{"compound": "potassium oxopentachloromolybdate(V)", "space_group": "I4mm", "system": "-1% uniaxial strain parallel to [100]", "method": "WC", "highest spin moment of any atom [μ_B]": 0.820}
{"compound": "Sn3Si3C4Ge2", "space_group": "P3m1", "method": "rVV10", "density of electronic states g(E) within roughly 0.4 eV on either side of the Fermi level [states/eV per atom]": 0.137}
{"compound": "LuAg2", "space_group": "P6/mmm", "method": "r2SCAN", "density of electronic states g(E) within roughly 0.2 eV on either side of the Fermi level [states/eV per atom]": 0.593, "average Fermi velocity [10⁵ m/s]": 6.124}
{"compound": "Ti2CoNiSi2", "space_group": "R3m", "system": "+1% isotropic strain within the (0001) plane", "method": "HSE06", "computed band gap [eV]": 0.00}
{"compound": "Mo2W2S7Te", "space_group": "P3m1", "system": "uniaxial strain ∥ [11-20]: +1.6%, transverse dimensions constant", "method": "rev-vdW-DF2", "remark": "doubtful: the gap is so narrow that the bands may be inverted", "electron effective mass [m_0]": 0.44}
{"compound": "Cu3AgO4", "space_group": "Pmmm", "method": "vdW-DF3-opt1", "remark": "doubtful: the average over energy may be far from the value at the Fermi level itself, and can even change the other way", "density of electronic states g(E) within roughly 0.4 eV on either side of the Fermi level [states/eV per atom]": 0.530}
{"compound": "MgAuZn2Ge", "space_group": "I4mm", "method": "PET-OMat-S (machine-learned potential)", "bulk modulus B0 [GPa]": 69}
{"compound": "SrAl2ZrO6", "space_group": "R32", "system": "with the lattice vectors of BaAl2ZrO6", "method": "r2SCAN", "mean NN distance [angstrom]": 1.991, "average of the 12 shortest interatomic distances from the Sr site [angstrom]": 2.708}
{"compound": "2H-WTe2", "space_group": "P63/mmc", "system": "at 3 GPa", "method": "rev-vdW-DF2", "volume [Å³ per atom]": 23.9}
{"compound": "C8H26In2N4", "space_group": "P-1", "method": "HISS", "computed smallest direct gap [eV]": 4.826}
{"compound": "Mg3Nb2O8", "space_group": "C2/m", "system": "-1% uniaxial strain parallel to [100]", "method": "r2SCAN", "longest Mg bond length in the first coordination shell [angstrom]": 2.097, "average transverse strain [%]": 0.402}
{"compound": "Y4Sb3Bi", "space_group": "P2/c", "method": "HSE06", "computed band gap [eV]": 0.00}
{"compound": "Ni5PdIn2", "space_group": "I4/mmm", "method": "PBEsol", "mass density [g/cm³]": 9.984, "mean NN distance [angstrom]": 2.637, "a [angstrom]": 5.323, "lattice parameter c [angstrom]": 7.389, "average of the 12 shortest interatomic distances from the Pd site [angstrom]": 2.645}
{"compound": "NaPbSeF", "space_group": "P4/nmm", "method": "HSE06", "remark": "doubtful: it includes the strain energy of another functional's geometry", "formation energy per atom [eV per atom]": -1.38}
{"compound": "Ga4Se3S", "space_group": "P63mc", "system": "at 4.5 GPa", "method": "HSE06+D3", "a [angstrom]": 3.633, "lattice parameter c [angstrom]": 30.16, "mass density [g/cm³]": 5.277, "mean NN distance [angstrom]": 2.388, "shortest Ga–neighbor distance in the first coordination shell [angstrom]": 2.330, "longest Ga bond length in the first coordination shell [angstrom]": 2.410}
{"compound": "Mg2VSb3", "space_group": "Cmcm", "method": "PBEsol", "computed band gap [eV]": 0.00}
{"compound": "Pt2Ni3Pb4", "space_group": "P3m1", "system": "at 9 GPa", "method": "LDA", "computed band gap [eV]": 0.00}
{"compound": "CsRbH2", "space_group": "P4/mmm", "system": "+2.4% biaxial strain in the (110) plane, other dimensions held", "method": "GW (G0W0@PBE)", "computed smallest direct gap [eV]": 4.832}
{"compound": "InAl4P2As3", "space_group": "I-4m2", "method": "SevenNet-0 (machine-learned potential)", "volume [Å³ per atom]": 23.4}
{"compound": "InTaO4", "space_group": "P21212", "method": "SCAN+rVV10", "computed band gap [eV]": 3.38}
{"compound": "MoNi3Ge2Si2", "space_group": "Amm2", "method": "PBEsol", "computed band gap [eV]": 0.00}
{"compound": "tetragonal calcium titanate", "space_group": "I4/mcm", "system": "+1.5% uniaxial strain parallel to [110]", "method": "HSE06", "minimum optical phonon frequency ω_min at the Γ point (imaginary modes negative) [cm-1]": -146.5}
{"compound": "enargite-type copper selenophosphate", "method": "r2SCAN+rVV10", "computed band gap [eV]": 0.33, "experimental value": "optical gap 1.4 eV (at room temperature, by diffuse reflectance, on a powder)"}
{"compound": "La2AsN", "space_group": "P4/mmm", "system": "+2.4% uniaxial strain parallel to [110]", "method": "r2SCAN", "a [angstrom]": 4.154, "lattice parameter c [angstrom]": 5.812, "mass density [g/cm³]": 6.073, "mean NN distance [angstrom]": 2.897, "shortest La–neighbor distance in the first coordination shell [angstrom]": 2.897, "longest La bond length in the first coordination shell [angstrom]": 2.978}